1. LaNi [Cmcm]: DFT (r2SCAN) net magnetization 0.00 μB/atom
2. La8PdTa6MoO32 [P1]: r2SCANh ΔEf -3.25 eV atom⁻¹
3. Rh2(SO4)3 [R-3]: r2SCAN+rVV10 incompressibility 78 GPa
4. Ca3BiI3 [Pm-3m], neutral I vacancy: r2SCAN+rVV10 vacancy-induced Δμ_tot 1 μ_B
5. Ba2CaSnTe4 [Ama2]: hybrid DFT (HSE06) average volume per atom 38.9 A^3/atom
6. Y2N [R-3m]: r2SCAN+rVV10 net magnetization 0.00 μB/atom
7. Zr8GeSi7 [Pm]: DFT (r2SCAN) volumetric mass density 5.83 g/cm^3, energy above the convex hull of competing phases 3 meV per atom, cohesive energy (E_coh) 6.09 eV atom⁻¹, DOS at the Fermi level 0.20 per eV per atom
8. Rb7SrCe3GdS12 [P2]: hybrid DFT (HSE06) calculated energy band gap 2.15 eV
9. NaNiVO4 [P4122]: a learned potential, on slabs that it relaxed and DFT didn't ⟨γ⟩_Wulff (MLIP-relaxed slabs, not DFT-relaxed) 1.04 J m⁻², area fraction of the dominant facet family in the Wulff shape (MLIP-relaxed slabs, no DFT relaxation) 25 %, Wulff shape flatness (MLIP-relaxed slabs, no DFT relaxation) 1, elongation of the Wulff construction from slabs optimized with a machine learning interatomic potential but not with DFT 1.09, equilibrium morphology sphericity (slabs optimised by ML potential, not by DFT) 0.96
10. YGa2 [P6/mmm]: DFT (r2SCAN) average volume per atom 20.8 A^3/atom; vs experiment: volume = 21.05 Å³/atom (diffraction)
11. Ba2LaV2O7 [I4/mmm]: DFT (r2SCAN) net magnetization 0.00 μB/atom
12. AlHf2TaO8 [P2]: DFT (r2SCAN) net magnetization 0.00 μB/atom
13. Sc2Te3 [P21/m]: DFT (PBEsol) incompressibility 32 GPa
14. Co2ZnSb [P-3m1]: DFT (r2SCAN) ΔEf 0.13 eV atom⁻¹
15. Sr3As2S6(20-1) surface [P21/c]: band alignment in G0W0 (on r2SCAN's bands) G₀W₀ ionisation potential (IP) 6.01 eV, electron affinity from one-shot GW 2.81 eV, G0W0 hole injection barrier from CdTe at the lowest-energy surface -0.28 eV, lower of the electron and hole barriers from CdTe (G0W0) -0.28 eV, electron injection barrier from CdTe at the most stable face (G0W0) 1.67 eV
16. TiFeCo(112) surface [Imma]: DFT (r2SCAN) surface energy γ 2.54 J m⁻²
17. Nb(S2)(P2S6) [Cmce]: hybrid DFT (HSE06) calculated lowest direct bandgap 2.31 eV, bandgap calculated with spin–orbit coupling (SOC) 2.25 eV
18. Mg5Cd3InSe9 [P1]: HSEsol average volume per atom 27.0 A^3/atom
19. Li7BiS2 [I4/mmm]: r2SCAN+rVV10 volumetric mass density 3.20 g/cm^3, energy above the convex hull of competing phases 54 meV per atom, cohesive energy (E_coh) 3.11 eV atom⁻¹
20. Ca3AlN3 [P21/c], (001) surface: r2SCAN+rVV10 surface energy γ 1.24 J m⁻²
21. LiWO3 [P-1]: DFT (r2SCAN) average volume per atom 10.7 A^3/atom
22. Li2La3AlTa2O12 [I41/acd]: hybrid DFT (HSE06) calculated lowest direct bandgap 5.83 eV, bandgap calculated with spin–orbit coupling (SOC) 5.77 eV, volumetric mass density 6.50 g/cm^3, energy above the convex hull of competing phases -2 meV per atom
23. RbZr2S3 [P-3m1]: DFT (r2SCAN) shear modulus 40 GPa, E-modulus 103 GPa
24. InSbS4 [P2/m], (001) surface: r2SCAN+rVV10 ionisation energy 6.61 eV